DFT results

| compound | symmetry | case | functional | volume [Å³ per atom] | lab value |
|---|---|---|---|---|---|
| BaSr2RuSb2O6 | P3m1 | +1% biaxial strain in the (0001) plane | DFT (PBEsol) | 16 | - |
| γ-Cu₃Sn | - | at 16 GPa | DFT (PBEsol) | 13 | Cu3Sn (Cmcm) at ambient pressure: volume 14.29 Å³/atom (293 K, diffraction) |